NbNi2Si2 (I4/mmm), on the lattice of ZrNi2Si2
functional: PET-OMat-S (machine-learned potential)
remark: without LO-TO splitting
highest zone-center phonon: 498 cm-1

CuCo<sub>2</sub>VTa<sub>2</sub> (C2/m)
functional: GGA-PBEsol
remark: without LO-TO splitting
highest zone-center phonon: 374 cm-1

Cu<sub>2</sub>BaSiSe<sub>2</sub>Te<sub>2</sub> (C2)
functional: r²SCAN
remark: without LO-TO splitting
highest zone-center phonon: 398 cm-1

IrTi<sub>3</sub>Sc<sub>2</sub> (R-3m)
functional: GGA-PBEsol
remark: without LO-TO splitting
highest zone-center phonon: 318 cm-1

AlGa<sub>5</sub>In<sub>2</sub>P<sub>8</sub> (P3m1)
functional: GFN1-xTB (tight binding)
remark: without LO-TO splitting
highest zone-center phonon: 391 cm-1

ZrS<sub>2</sub> (R-3m)
functional: r2SCAN+D3(BJ)
remark: without LO-TO splitting
highest zone-center phonon: 353 cm-1
measured: ZrS2 (1T trigonal (phase I), P-3m1): highest zone-centre phonon 332.7 cm⁻¹ (powder, Raman scattering)

Ba2TaO4 (I4/mmm)
functional: HSE06
remark: without LO-TO splitting
highest zone-center phonon: 531 cm-1

MoAs<sub>2</sub> (C2/m), (001)-plane biaxial strain: +1.6%, cell clamped out of plane
functional: GGA-PBEsol
remark: without LO-TO splitting
highest zone-center phonon: 288 cm-1